DFT results

SevenNet-0 (machine-learned potential) run on InGa3Al2Sb6 (indium gallium aluminum antimonide) (P3m1, trigonal) finished: volume = 31.2 Å³ per atom
r2SCAN+D4 run on RbLiClBr (R3m, rhombohedral) finished: volume = 27.3 Å³ per atom
SevenNet-0 (machine-learned potential) run on Co-Pt-Ni-V compound CoPt2NiV4 (Pm, monoclinic) finished: volume = 13.2 Å³ per atom
PET-MAD-S 1.6 (machine-learned potential) run on RuO2 (P42/mnm), at 1.5 GPa finished: volume = 10.3 Å³ per atom [measured: RuO2 (P42/mnm) at ambient pressure: volume = 10.46 Å³/atom (diffraction)]
GFN1-xTB (tight binding) run on brookite (titanium(IV) oxide) finished: volume = 9.6 Å³ per atom [measured: volume = 10.72 Å³/atom (diffraction)]
PBE run on LaBiSc2O6 (I-42m) finished: volume = 13.4 Å³ per atom
PET-OMat-S (machine-learned potential) run on AgCo2Al3 (P2/m) finished: volume = 13.5 Å³ per atom
PBE run on aluminium antimonide (F-43m, cubic), +2% biaxial strain parallel to (001) finished: volume = 30.9 Å³ per atom [measured: unstrained AlSb (F-43m): volume = 28.86 Å³/atom (diffraction)]
r2SCAN+D3(BJ) run on HfTiSe2Te2 (P3m1, trigonal) finished: volume = 26.2 Å³ per atom
PET-OMat-S+D3(BJ) (machine-learned potential) run on trilithium bismuthide (P63/mmc, hexagonal) finished: volume = 19.5 Å³ per atom
PBE run on GaAl4PAs4 (R3m) finished: volume = 23.0 Å³ per atom
r2SCAN run on HfSiC2 (P3m1, trigonal) finished: volume = 13.1 Å³ per atom
PET-MAD-S 1.6 (machine-learned potential) run on cadmium diphosphide (Pa-3, cubic) finished: volume = 21.5 Å³ per atom [measured: CdP2 (Pna21): volume = 23.07 Å³/atom (diffraction)]
PBE+U run on LiV4Fe3O12 (lithium vanadium iron oxide) (R-3, rhombohedral) finished: volume = 10.3 Å³ per atom
PW91 run on RuPdNiSi6 (ruthenium palladium nickel silicide) (P3m1, trigonal) finished: volume = 15.1 Å³ per atom
PBEsol run on Sc2GaN3 (scandium gallium nitride) (P-3m1, trigonal), +1.2% biaxial strain parallel to (0001) finished: volume = 10.7 Å³ per atom
PBEsol run on chalcopyrite MgSiAs2 (I-42d) finished: volume = 23.4 Å³ per atom
PBEsol run on HfZr2GeO8 (C222, orthorhombic) finished: volume = 13.2 Å³ per atom
CHGNet 0.3.0 (machine-learned potential) run on K2PtC2 (P-3m1) finished: volume = 24.2 Å³ per atom
vdW-DF-cx run on Bi2OS2 (P4/nmm, tetragonal) finished: volume = 22.0 Å³ per atom
MACE-MPA-0 (machine-learned potential) run on TaNbN2 (C2/m) finished: volume = 11.4 Å³ per atom
SCAN run on CsGaOSe (Pmm2, orthorhombic), at p = 1.5 GPa finished: volume = 24.6 Å³ per atom
r2SCAN run on ordered Hf0.75Ti0.25B (Cmmm, orthorhombic), at p = 12 GPa finished: volume = 12.7 Å³ per atom
WC run on orthorhombic calcium titanium trioxide finished: volume = 11.1 Å³ per atom [measured: volume = 11.18 Å³/atom (diffraction)]
PBE run on Sn4Ge3 (C2/m), at 2 GPa finished: volume = 24.6 Å³ per atom
PET-OMAD-S (machine-learned potential) run on La (Im-3m) finished: volume = 33.5 Å³ per atom [measured: La (Fm-3m): volume = 37.03 Å³/atom (diffraction)]
rigid-ion Morse (force field) run on Ba2ZrTiO6 (Fm-3m), -2.4% uniaxial strain along [001] finished: volume = 13.6 Å³ per atom
PET-OMat-S (machine-learned potential) run on ordered GeS0.2Te0.8 (I4/mmm, tetragonal) finished: volume = 26.0 Å³ per atom
PBE run on ordered Sn0.2Si0.8C (Imm2, orthorhombic) finished: volume = 11.5 Å³ per atom
PET-OMat-S (machine-learned potential) run on LiCrS2 (lithium chromium sulfide) (C2/m, monoclinic) finished: volume = 15.9 Å³ per atom [measured: LiCrS2 (P-3m1): volume = 15.57 Å³/atom (diffraction)]
PBEsol run on Hf2Zr3Ti3N8 (P2/m) finished: volume = 10.8 Å³ per atom
PBE run on TiTa2NbN4 (R3m), at 6 GPa finished: volume = 10.3 Å³ per atom